{"compound": "ScIr6Cu", "space_group": "Fm-3m", "method": "r2SCAN meta-GGA", "mass per unit volume [g/cc]": 18.18, "E_coh per atom [eV per atom]": 6.52, "DOS at the Fermi level [per eV per atom]": 1.077}
{"compound": "InGaS3", "space_group": "P31c, no. 159", "method": "HSE06 hybrid DFT", "calculated lowest direct bandgap [eV]": 2.00, "experimental value": "InGaS3 (P61): band gap = 2.73 eV (imaging spectroscopic ellipsometry)"}
{"compound": "Hf4Te3", "space_group": "I4/mmm, no. 139", "method": "r2SCAN+rVV10", "heat of formation [eV per atom]": -0.60}
{"compound": "indium disilicate", "space_group": "Fd-3m, no. 227", "method": "HSE06 hybrid DFT", "calculated lowest direct bandgap [eV]": 4.22}
{"compound": "barium pyroborate", "space_group": "P2_1/c, no. 14", "method": "r2SCAN meta-GGA", "heat of formation [eV per atom]": -2.97}
{"compound": "NaYHf8C2N8", "space_group": "P2/m, no. 10", "method": "DFT (PBEsol)", "mass per unit volume [g/cc]": 11.59, "ΔE vs. competing phases [meV per atom]": 5, "DOS at the Fermi level [per eV per atom]": 0.20}
{"compound": "BaAu5", "space_group": "P6/mmm, no. 191", "system": "compare: mixture", "method": "DFT-LDA", "band gap calculated within the local density approximation [eV]": 0.00, "experimental value": "band gap = 0 eV (a metal, no gap)"}
{"compound": "La2LuMgSi2O9F", "space_group": "P1, no. 1", "method": "r2SCAN+U, at the excited state's structure", "E_CBM − E(Ce³⁺ 5d) [eV]": 0.86}
{"compound": "Pt2CoGa", "space_group": "I4/mmm, no. 139", "method": "r2SCAN meta-GGA", "atomic volume [A^3/atom]": 13.9}
{"compound": "Ca3GeTe4", "space_group": "R3m, no. 160", "method": "HSE06 hybrid DFT", "calculated band gap [eV]": 1.49}
{"compound": "tin dioxide", "space_group": "Pbcn, no. 60", "method": "r2SCAN+rVV10", "mass per unit volume [g/cc]": 7.03, "ΔE vs. competing phases [meV per atom]": 13, "E_coh per atom [eV per atom]": 4.99, "experimental value": "SnO2 (P42/mnm): density = 7 g/cm³ (288 to 298 K), cohesive energy = 330 kcal/mol (atomization energy per formula unit)"}
{"compound": "Sn2Te5", "space_group": "C2/m, no. 12", "method": "G0W0 with spin-orbit coupling", "calculated band gap [eV]": 0.41}
{"compound": "HfMnP", "space_group": "Pnma, no. 62", "method": "r2SCAN meta-GGA", "magnetization M [μ_B/atom]": 0.69, "experimental value": "saturation moment per atom = 0.6667 μB (orthorhombic TiNiSi-type, 2 K, magnetometry)"}
{"compound": "ErPt6Ga3", "space_group": "R-3c", "system": "(0001) surface", "method": "r2SCAN meta-GGA", "work function φ [eV]": 4.90}
{"compound": "NiPbBi2", "space_group": "Pnma", "method": "r2SCAN meta-GGA", "shear modulus G [GPa]": 9, "E [GPa]": 24}
{"compound": "Ba3Ti2O6(O2)", "space_group": "Cm, no. 8", "system": "(100) facet", "method": "r2SCAN+U+rVV10", "γ_surf [J m⁻²]": 0.71}
{"compound": "lithium indium diselenide (001)", "space_group": "P-4m2, no. 115", "method": "r2SCAN+rVV10", "ionisation energy [eV]": 4.95}
{"compound": "Mg2CdO3", "space_group": "P-3m1, no. 164", "method": "r2SCAN meta-GGA", "high-frequency dielectric constant ε∞ (r2SCAN)": 3.76}
{"compound": "Cs2Lu4MgTe8", "space_group": "Pmma, no. 51", "method": "r2SCAN+rVV10", "mass per unit volume [g/cc]": 6.53, "ΔE vs. competing phases [meV per atom]": 38, "E_coh per atom [eV per atom]": 4.26}
{"compound": "NbRh5P (001)", "space_group": "P4/mmm, no. 123", "method": "r2SCAN meta-GGA", "remark": "on (001), next to Rh", "r2SCAN H2O(g) dissociative chemisorption barrier [eV]": 0.32, "r2SCAN H2O* dissociation barrier [eV]": 0.63, "energy of the H2O dissociation transition state with the r2SCAN functional [eV]": 0.32, "energy of dissociatively adsorbed H2O with adjacent fragments, using the r²SCAN functional [eV]": -0.34}
{"compound": "W26C27", "space_group": "P-6m2, no. 187", "system": "interstitial C", "method": "r2SCAN meta-GGA", "single-atom carbon binding energy in the host [eV]": -1.21, "partial atomic volume of a single added C atom [Å3]": 2.2, "change in total magnetic moment of the cell on adding one C atom [Bohr magnetons]": 0.00}
{"compound": "Li2AgAsS4", "space_group": "I-4", "method": "r2SCAN+rVV10", "magnetization M [μ_B/atom]": 0.00}
{"compound": "LiNb5O8", "space_group": "P2_1/c, no. 14", "method": "r2SCAN meta-GGA", "mass per unit volume [g/cc]": 5.31, "ΔE vs. competing phases [meV per atom]": 124, "E_coh per atom [eV per atom]": 6.50}
{"compound": "MgBe2F6", "space_group": "C2, no. 5", "method": "HSE06 hybrid DFT", "heat of formation [eV per atom]": -3.47}